crystal & space group & case & observed & functional & remark & result \\
\hline
GeSc4Te7 & P-3m1 & - & - & LDA & doubtful: it includes the strain energy of another functional's geometry & ΔE$_f$ -0.98 eV atom⁻¹ \\
orthorhombic Cs$_2$CoSiO$_4$ & Cmc2$_1$ & no spin & Cs2CoSiO4 (Cmc21): volume 18.46 Å³/atom (diffraction) & GGA-PBEsol & doubtful & volume per atom 17.7 Å^3/atom \\
orthorhombic Ca$_2$NiGaGe$_2$ & Pnnm & - & - & GGA-PBE & - & cell length a 10.89 Å; unit cell dimension b 11.39 Å; cell length c 4.054 Å \\
LuScSi2O7 & C2 & -1.5% biaxial strain in the (001) plane & - & MACE-MPA-0 (machine-learned potential) & - & volume per atom 12.1 Å^3/atom \\
rhombohedral SnTiC$_2$ & R$\bar{3}$m & -2.4% biaxial strain in the (0001) plane & - & PW91 & - & calculated energy gap 0.00 eV \\
SiO2 & P6222 & +1.5% uniaxial strain along [1-100] & - & LDA & doubtful & hole effective mass m$_h$* harmonically averaged over directions 2.444 mₑ \\
tetragonal Al$_2$PAs & P$\bar{4}$m2 & +3% shear strain between [100] and [001] & - & PBE0 & - & calculated minimum direct band gap 2.828 eV \\
trigonal Si$_3$Ge$_2$Sn & P3m1 & - & - & GGA-PBE & - & cell length a 4.061 Å; cell length c 10.02 Å; density ρ 4.039 g/cm^3; mean nearest-neighbour (NN) spacing 2.453 Å \\
monoclinic niobium dioxide (NbO$_2$) & C2/m & on the lattice of VO2 & - & GGA-PBE & - & mean density of states in a window of roughly ±0.4 eV centred on E$_F$ 0.125 states/eV per atom \\
tetragonal InGa$_4$As$_5$ & I$\bar{4}$m2 & -2% biaxial strain in the (110) plane & - & GGA-PBEsol & - & volume per atom 23.2 Å^3/atom \\
bismuth sulfide (Bi$_2$S$_3$) & - & 2D sheet, +6% uniaxial strain along a shortest lattice vector, other dimensions held & - & LDA & - & strain energy 22.73 meV per atom; uniaxial stress (tension positive) 4.284 N/m \\
orthorhombic AgCo$_2$Ni & Pmm2 & on the lattice of RhCo2Ni & - & GGA-PBEsol & - & mean density of states in a window of roughly ±0.2 eV centred on E$_F$ 1.135 states/eV per atom; mean magnitude of the group velocity on the Fermi surface 2.413 10⁵ m/s; spin polarization near E$_F$ -70.50 %; largest on-site spin moment 1.807 Bohr magnetons \\